Simulation summary

KMgRhCl6 [P312], fixed RbMgRhCl6 cell
functional: PBEsol
theoretical energy gap: 1.90 eV

Pb2SnSSe2 [P-3m1]
functional: TPSSh
theoretical smallest direct gap: 0.433 eV

Ti2HfRh3 [P4/mmm]
functional: PBEsol
B0: 203 GPa

La2RhCuC [P4/mmm]
functional: PET-MAD-S 1.6 (machine-learned potential)
elastic modulus C44: 15.85 GPa
Hill-averaged Poisson ratio: 0.345
polycrystalline longitudinal elastic wave velocity vl: 4.557 km/s
vt (polycrystal): 2.216 km/s
Debye temperature ΘD from the average sound velocity: 266.0 K

SnCd4Se5 [I-4]
functional: r²SCAN+SOC
mean atomic volume: 30.5 Å3/atom

Be2CuInTe4 [I-42m]
functional: PET-OMat-S (machine-learned potential)
lowest optical phonon frequency at Γ (imaginary shown as negative): 73.28 cm⁻¹

monoclinic nickel diphosphide [C2/c]
functional: SCAN
theoretical energy gap: 0.50 eV
experiment: optical gap = 0.73 eV (300 K, direct)

Mg3N2 (trimagnesium dinitride) [R-3c]
functional: PBEsol
remark: doubtful
average ε∞: 6.239
n∞ (orientational average): 2.498
experiment: Mg3N2 (Ia-3): refractive index = 2.3 (film, at 886 nm, spectroscopic ellipsometry)

In4PBi3 [P-43m]
functional: HISS
theoretical energy gap: 0.00 eV

ScTaO4 (scandium orthotantalate) [I-4m2]
functional: HSE06+BSE
binding energy Eb of the lowest-energy direct exciton: 0.549 eV
energy of the lowest optically active exciton: 4.024 eV
index of refraction at 589 nm (excitons included): 2.176

Ti2RuSi2 [P4/mbm]
functional: HSE06
average DOS within approximately ±0.2 eV of the Fermi level: 0.375 states/eV per atom

Li2IrGa [F-43m]
functional: vdW-DF2
average DOS within approximately ±0.2 eV of the Fermi level: 0.316 states/eV per atom
Fermi velocity averaged over the Fermi surface: 7.490 10⁵ m/s
direction-averaged Drude plasma frequency: 5.918 eV
orientationally averaged ρλ figure of merit: 11.31 10⁻¹⁶ Ω m²

HfSn2PtS8 [C2/m], (100)-plane biaxial strain: -3%
functional: PET-OMAD-S (machine-learned potential)
lowest optical phonon frequency at Γ (imaginary shown as negative): -52.28 cm⁻¹

Cs4Br3I [Cmmm], fixed Fr4Br3I cell
functional: GAM
theoretical energy gap: 3.40 eV

TiNbAl6 [C2/m]
functional: r2SCAN
EPC constant λ: 0.161
electron mean free path λ (300 K): 13.88 nm

BaAg2TiF8 [P2/m], +1.5% biaxial strain in the (100) plane
functional: r2SCAN
static relative permittivity: 10.6

Zr5RuAl4 [P4/mmm]
functional: PBEsol
B0: 118 GPa

Ti3ReNi2 [P4/mmm]
functional: r2SCAN
E_f: -0.42 eV atom⁻¹

Ca2CdI5Br [Cm]
functional: SevenNet-l3i5+D3(BJ) (machine-learned potential)
B0: 14 GPa

RuNi3Si2 [P4mm]
functional: MACE-MPA-0 (machine-learned potential)
B0: 195 GPa

HfV3CN2 [Imm2]
functional: MACE-MPA-0 (machine-learned potential)
mean atomic volume: 10.8 Å3/atom

GaP (gallium monophosphide) [P-6m2]
functional: PBEsol
polycrystalline longitudinal elastic wave velocity vl: 5.067 km/s
vt (polycrystal): 2.490 km/s
Debye temperature ΘD from the average sound velocity: 323.5 K
experiment: GaP (F-43m): longitudinal speed of sound = 6.32 km/s (298 K), transverse speed of sound = 3.75 km/s; GaP (sphalerite, F-43m): Debye temperature = 446 K

As4Te3 [R-3m]
functional: r2SCAN
E_f: 0.06 eV atom⁻¹

Y3AsTe2 [P-3m1], +1.5% biaxial strain in the (0001) plane, other dimensions held
functional: r2SCAN
average DOS within approximately ±0.2 eV of the Fermi level: 0.456 states/eV per atom
strain energy: 5.911 meV per atom
average in-plane normal stress (+ tensile, − compressive): 2.177 GPa